Calculated properties

α-cristobalite silicon(IV) oxide; MACE-MPA-0 (machine-learned potential); mean atomic volume 15.5 A^3/atom; vs measured: volume = 14.27 Å³/atom (diffraction)
Cd3MnTe4 [R3m], spins alternating (0001) planes; r²SCAN; mean atomic volume 34.5 A^3/atom
Nb2PtPd3 [Pmm2]; PET-OMAD-S (machine-learned potential); mean atomic volume 15.3 A^3/atom
Ir$_3$Ti$_3$Ge$_2$Si [#189]; r²SCAN; mean atomic volume 14.9 A^3/atom
Rh$_5$NiMo$_4$Mg$_2$ [#139], biaxial ε$_∥$ = -1%, (001) plane; r²SCAN; mean atomic volume 14.3 A^3/atom
SnBa$_2$GeO$_6$ [#123], biaxial ε$_∥$ = -1.2%, (001) plane; rSCAN; mean atomic volume 12.9 A^3/atom
Na3Ba3P2Bi [P-62m], at 3 GPa; PET-OMat-S (machine-learned potential); mean atomic volume 28.9 A^3/atom
Pb$_2$GeCdTe$_4$ [#65]; r²SCAN; mean atomic volume 31.4 A^3/atom
Fr8HfZrTe8 [Amm2]; r²SCAN; mean atomic volume 54.1 A^3/atom
Al$_5$Ni$_2$Ru$_3$ [#10], biaxial ε$_∥$ = +1.5%, (001) plane; MACE-MPA-0 (machine-learned potential); mean atomic volume 13.3 A^3/atom
Cu$_3$Sr$_2$O$_5$ [#65], biaxial ε$_∥$ = +1%, (010) plane; HSE06; mean atomic volume 13.4 A^3/atom
ZrLa$_2$MgO$_6$ [#148]; MACE-MPA-0 (machine-learned potential); mean atomic volume 13.5 A^3/atom
Ag$_2$BaAs$_2$ [#139], +1.6% [001] uniaxial strain; PET-MAD-S 1.6 (machine-learned potential); mean atomic volume 23.6 A^3/atom; vs measured: unstrained Ag2BaAs2 (I4/mmm): volume = 23.02 Å³/atom (295 K, diffraction)
CeRu4Sb12 [Im-3]; rev-vdW-DF2; mean atomic volume 24.8 A^3/atom
Pt$_3$PdSi$_4$ [#9]; r²SCAN; mean atomic volume 15.0 A^3/atom
MnPtTe [R3m]; PBEsol; mean atomic volume 20.2 A^3/atom